First-principles data

## ZrTi3CrN5 [I4mm]
PBE results
volume: 10.1 Å³ per atom

## ordered HfGe0.5Si0.5O4 [Cmm2]
PBE results
volume: 10.7 Å³ per atom

## TiV2NbO8 [Pm], +1.5% uniaxial strain parallel to [001]
PBEsol results
volume: 16.5 Å³ per atom

## TaSbO5 [Amm2], -1.6% uniaxial strain parallel to [010]
SevenNet-l3i5 (machine-learned potential) results
volume: 14.0 Å³ per atom

## B19 WIr
PBEsol results
volume: 14.8 Å³ per atom
experimental value: volume 14.78 Å³/atom (diffraction)

## ordered In0.5Ga0.5Se0.5Te0.5 [P-6m2], at p = 1 GPa
MACE-MPA-0+D3(BJ) (machine-learned potential) results
volume: 28.7 Å³ per atom

## PtCoGeSi [Pmc21], -1.5% uniaxial strain along [100]
PBE results
volume: 14.3 Å³ per atom

## AlBP2 [P-3m1]
PBE+D3(BJ) results
volume: 14.3 Å³ per atom

## ScAuGe [P42/mmc]
PET-OMat-S (machine-learned potential) results
volume: 21.5 Å³ per atom
experimental value: ScAuGe (P63mc): volume 18.34 Å³/atom (diffraction)

## L12 LiAl3, +1.5% uniaxial strain parallel to [111]
r2SCAN results
volume: 16.2 Å³ per atom

## ordered Hf0.25Ti0.75Si [Pmn2_1], (001) in-plane biaxial strain of -1%
PET-MAD-S 1.6 (machine-learned potential) results
volume: 15.1 Å³ per atom

## W5Co3Pt2 [P4/mmm]
MACE-MPA-0 (machine-learned potential) results
volume: 14.1 Å³ per atom

## Pb6SSe5 [C2/m], at p = 1 GPa
GFN1-xTB (tight binding) results
volume: 25.2 Å³ per atom

## Co2Ni2CuPd [P3m1], -2% uniaxial strain parallel to [0001]
MACE-MPA-0 (machine-learned potential) results
volume: 11.9 Å³ per atom

## Ti4Co5Pt [P4/mmm], (001) in-plane biaxial strain of +1%
SevenNet-l3i5 (machine-learned potential) results
volume: 13.3 Å³ per atom

## AlN [Fm-3m], at p = 3 GPa
SevenNet-l3i5 (machine-learned potential) results
volume: 8.3 Å³ per atom
experimental value: AlN (P63mc) at ambient pressure: volume 10.43 Å³/atom (diffraction)

## Ni3Au3Sn2 [P-6m2]
MACE-MPA-0 (machine-learned potential) results
volume: 16.6 Å³ per atom

## LaTaO4 [P-4m2], at p = 4 GPa
PBEsol results
volume: 12.0 Å³ per atom
experimental value: LaTaO4 (Cmc21) at ambient pressure: volume 13.63 Å³/atom (diffraction)

## ordered PbZr0.5Ti0.5O3 [Pmm2], (010) in-plane biaxial strain of +2.25%
LDA results
volume: 13.6 Å³ per atom

## MnP-type CrP [Pnma]
r2SCAN results
volume: 12.0 Å³ per atom
experimental value: volume 12.47 Å³/atom (diffraction)

## Tb3NiGe2 [Pnma]
PBE results
volume: 22.6 Å³ per atom

## LiMg14Sn [Amm2]
PBEsol results
volume: 22.2 Å³ per atom

## ordered Ge0.4Si0.6 [C2/m], (001) in-plane biaxial strain of +2.4%
PET-OMAD-S (machine-learned potential) results
volume: 21.5 Å³ per atom

## VN [P63/mmc]
PBEsol results
volume: 8.4 Å³ per atom
experimental value: VN (Fm-3m): volume 8.77 Å³/atom (diffraction)

## WMoN2 [P-3m1]
AM05 results
volume: 9.8 Å³ per atom

## beta-MoSi2
PBE results
volume: 13.5 Å³ per atom
experimental value: MoSi2 (I4/mmm): volume 13.42 Å³/atom (diffraction)

## SnSSe [P3m1], P3m1 site ordering, fraction of unlike pairs = 20%
r²SCAN+D3(BJ) results
volume: 24.6 Å³ per atom

## LiNb2AgO6 [R32], -1% uniaxial strain parallel to [0001]
PBE results
volume: 11.7 Å³ per atom

## rock-salt CaS [Fm-3m], +1.5% biaxial strain in the (001) plane
optB88-vdW results
volume: 23.5 Å³ per atom
experimental value: unstrained CaS (Fm-3m): volume 23.03 Å³/atom (diffraction)

## beta-HgS [F-43m]
LDA results
volume: 24.7 Å³ per atom
experimental value: volume 25.05 Å³/atom (diffraction)

## ordered Sn0.5Si0.5O2 [I-4]
PBE results
volume: 18.5 Å³ per atom

## B20 CoSi
AM05 results
volume: 10.5 Å³ per atom